Hg₂PbSiAs₄ (space group I4̄2m)
functional: GGA-PBEsol
density of states within about 0.2 eV of the Fermi level: 0.226 states/eV per atom

Rb₂InAuH₆ (space group I4/mmm)
functional: LDA
density of states within about 0.2 eV of the Fermi level: 0.140 states/eV per atom

TaCu₂ (space group Fd3̄m)
functional: PBEsol+SOC
density of states within about 0.2 eV of the Fermi level: 1.709 states/eV per atom

Pu2Pd2In (space group P4/mbm)
functional: PBEsol+SOC
remark: not the ground state
net moment: 1.94 μB/atom

Mg3BN3 (space group P4/mmm), +1.5% biaxial strain in the (100) plane
functional: evGW@r²SCAN
calculated band gap: 2.05 eV

ZnV₂S₆ (space group C2/m)
functional: PBEsol+DMFT
largest lasting moment of a d shell in the paramagnet: 0.234 μB
largest instantaneous moment of a d shell: 1.778 μB
mass enhancement of the quasiparticles: 1.189

HfSn₂S₆ (space group C2/m)
functional: HSE06+D3(BJ)
calculated band gap: 1.59 eV

GeSbTe3 (space group R3m)
functional: r²SCAN+rVV10
density of states within about 0.2 eV of the Fermi level: 0.466 states/eV per atom

Hf₄O₄TeS₃ (space group I4mm)
functional: r²SCAN+D3(BJ)
remark: doubtful
mean electron mass: 0.40 m_e

Fe7Mn3PdNi3 (space group P4mm)
functional: PET-OMat-S (machine-learned potential)
elastic constant C44: 136.1 GPa
Poisson's ratio (Hill average): 0.233
longitudinal speed of sound in a polycrystal: 5.689 km/s
transverse speed of sound in a polycrystal: 3.355 km/s
elastic Debye temperature: 492.6 K

Ga₄BSbAs₄ (space group Imm2)
functional: HSE06
calculated band gap: 0.62 eV

beta-stannous sulfide
functional: r²SCAN
volume: 24.7 Å³/atom
measured: SnS (Pnma): volume = 24.31 Å³/atom (diffraction)

In₅As₂Sb₃ (space group Imm2)
functional: PET-OMAD-S (machine-learned potential)
energy of formation: -0.11 eV/atom

Zr₄PSe₅ (space group C2/m), +0.8% (001) biaxial strain
functional: PET-OMat-S (machine-learned potential)
volume: 23.6 Å³/atom

Hg2SnGeSb3P (space group P1), at 2 GPa
functional: GGA-PBEsol
volume: 29.0 Å³/atom

RbMg₄As₃ (space group P4/mmm), fixed RbMg₄Sb₃ cell
functional: GGA-PBEsol
hole mass (harmonic mean over directions): 0.758 m_e

Ta₄OsFe₃ (space group P4/mmm)
functional: AM05
remark: doubtful: it includes the strain energy of another functional's geometry
energy of formation: -0.20 eV/atom

Co₅Al₄Ge (space group P4/mmm)
functional: HSE06
net moment: 0.26 μB/atom

Pt₃PdNi₄ (space group Pmm2)
functional: GGA-PBEsol
density of states within about 0.2 eV of the Fermi level: 1.589 states/eV per atom
spin polarisation near the Fermi level: -49.34 %
shear modulus (Hill average): 83.66 GPa
Young's modulus (Hill average): 224.8 GPa
largest spin moment on one atom: 0.762 μB
Poisson's ratio (Hill average): 0.344

TiMoGe2Si2 (space group F222)
functional: HSE06
remark: without LO-TO splitting
top optical phonon: 413 cm-1

V₄N₃ (space group I4/mmm)
functional: RPA@r²SCAN
energy of formation: -1.03 eV/atom

Mg₂CuAlS₄ (space group I4̄2m)
functional: GGA-PBEsol
bulk modulus: 71 GPa

CH₇F₅N₆O₂S (space group P1̄), pressure: 1 GPa
functional: rVV10
remark: without LO-TO splitting
top optical phonon: 3560 cm-1

RuIrCo (space group P3m1), at 8 GPa
functional: GGA-PBEsol
net moment: 0.47 μB/atom